Sn4C2AsSe in P-6m2; PET-MAD-S 1.6 (machine-learned potential); elastic stiffness constant C44 42.18 GPa; νH 0.293; polycrystalline longitudinal sound velocity 4.401 km s⁻¹; S-wave velocity of the polycrystalline material 2.383 km s⁻¹; θD^el 298.5 K
Au3AgSn3 in Cm, on the lattice of Ni3AgSn3; DFT (r2SCAN); density of states N(E) averaged over approximately EF ± 0.2 eV 0.273 states/eV per atom
Sc4Rh8Zn2AlGa in I4/mmm; PET-OMat-S (machine-learned potential); elastic stiffness constant C44 71.94 GPa; νH 0.302; polycrystalline longitudinal sound velocity 5.387 km s⁻¹; S-wave velocity of the polycrystalline material 2.868 km s⁻¹; θD^el 385.3 K
2H-LiTaSe2; SevenNet-0 (machine-learned potential); average volume per atom 18.5 A^3/atom
LaIn2 in Cmmm; SevenNet-l3i5 (machine-learned potential); enthalpy of formation -0.51 eV/atom
TiSe2 in P63mc, -1.6% biaxial strain in the (0001) plane; DFT-LDA; density of states N(E) averaged over approximately EF ± 0.2 eV 0.340 states/eV per atom
CaIn5O8 in F-43m, at 5 GPa; MS-B86bl; density of states N(E) averaged over approximately EF ± 0.4 eV 0.083 states/eV per atom
YCrO3 in Pnma; r2SCAN+rVV10 (remark: not the ground state); directional harmonic mean hole mass ⟨1/mh*⟩⁻¹ 2.618 m0; highest spin magnetic moment among all atomic sites 2.822 Bohr magnetons [measured: ordered moment = 2.45 μB (for Cr, at 12 K, by neutron diffraction, on a powder)]
Hg4S3Se in P-4m2; DFT (PBEsol); density 7.699 g/cm^3; average nearest-neighbor distance 2.566 Å; lattice parameter a 4.210 Å; unit-cell parameter c 11.89 Å; average Hg-site bond length (4 nearest neighbors) 2.578 Å
Hf2RuAl3 in P63/mmc, +3.6% uniaxial strain along [11-20]; hybrid DFT (HSE06); theoretical electronic band gap 0.00 eV
LaIrBiO6 in P-31c; SevenNet-l3i5 (machine-learned potential); enthalpy of formation -1.59 eV/atom
MgMnMo2O8 in P2, +1% biaxial strain in the (010) plane; mBJ; net spin moment 0.42 μB/atom
Sc6Mn3AlGa2C3 in C2/m, -1.6% uniaxial strain along [100]; DFT (r2SCAN); lattice parameter a 9.616 Å; b 6.455 Å; unit-cell parameter c 7.403 Å; density 4.682 g/cm^3; average nearest-neighbor distance 2.218 Å; shortest C–X distance (X in the first shell) 1.834 Å
BaTi2O5 in Pnma, +0.75% biaxial strain in the (100) plane; DFT (PBEsol); theoretical electronic band gap 2.76 eV [measured: unstrained BaTi2O5 (C2): band gap = 3.4 eV (single crystal, optical absorption edge)]
Ca2SbI in P3m1; PET-OMat-S+D3(BJ) (machine-learned potential); average volume per atom 37.6 A^3/atom
Ba2Hf2ZrO8 in C2/m; DFT (PBEsol); enthalpy of formation -3.43 eV/atom
Al2PSb in Pmc21; DFT (PBEsol); directional harmonic mean hole mass ⟨1/mh*⟩⁻¹ 0.309 m0
C6H7N3O3 in P21/c, +1.6% biaxial strain in the (001) plane; N12; directional harmonic mean hole mass ⟨1/mh*⟩⁻¹ 5.832 m0
Sr2CaBr6 in C2/m, -1.5% uniaxial strain along [001]; rev-vdW-DF2; E_strained − E_unstrained 0.789 meV/atom; σ_uniaxial (tensile > 0) -0.496 GPa
La2GeCl2 in R-3m; vdW-DF3-opt2; enthalpy of formation -1.83 eV/atom
Ga2Si4O11 in P-1; HSE06+BSE; lowest direct exciton binding energy 1.386 eV; energy of the first bright exciton 4.233 eV; n(589 nm) with excitonic effects 1.599
CI4 in Fdd2; DFT-LDA (remark: doubtful: it includes the strain energy of another functional's geometry); enthalpy of formation 0.20 eV/atom
CsKZn2As2 in P-3m1; PET-OMat-S (machine-learned potential); polycrystalline shear modulus in the Voigt-Reuss-Hill approximation 20.18 GPa; Hill Young's modulus EH 48.60 GPa; elastic stiffness constant C11 80.16 GPa; elastic stiffness constant C12 19.06 GPa; elastic stiffness constant C13 6.11 GPa; elastic stiffness constant C33 40.96 GPa
CoPd2PtTe6 in R-3; MACE-MPA-0 (machine-learned potential); enthalpy of formation -0.30 eV/atom
Cu4B4TeSSe6 in P1; DFT (r2SCAN); enthalpy of formation -0.17 eV/atom
NaMgYI6 in P312; DFT (PBEsol); density 4.375 g/cm^3; average nearest-neighbor distance 2.955 Å; lattice parameter a 7.473 Å; unit-cell parameter c 7.044 Å; average Y-site bond length (6 nearest neighbors) 2.998 Å
TiSnTaS6 in P3m1, +0.5% uniaxial strain along [11-20]; optB88-vdW; theoretical electronic band gap 0.00 eV
Sb2SSe2 in R3m; DFT-LDA; conduction-band effective mass 0.22 m0
Li2ScAlO4 in R-3m; hybrid DFT (HSE06); theoretical lowest direct bandgap 4.897 eV
Ca3MgTe4O16 in C2; hybrid DFT (HSE06); theoretical electronic band gap 3.56 eV
LiBa2O6I in Fm-3m; SevenNet-l3i5 (machine-learned potential); compression modulus 82 GPa
C12H12S4 in P21/c; rVV10 (remark: doubtful: the cell isn't fully relaxed); lowest zone-center optical phonon frequency (negative if imaginary) 17.72 cm⁻¹